Experiment gives BaBiO3 (C2/m) at ambient pressure a volume of 16.35 Å³/atom (diffraction). simple cubic BaBiO3 (external pressure of 6 GPa) was studied in MACE-MPA-0 (machine-learned potential), where its mean atomic volume equals 16.5 Å3/atom.

Within DFT-PBEsol, HfTiGe (P-62m, #189) (+1% uniaxial strain parallel to [11-20]) is found to have a mean atomic volume of 17.3 Å3/atom.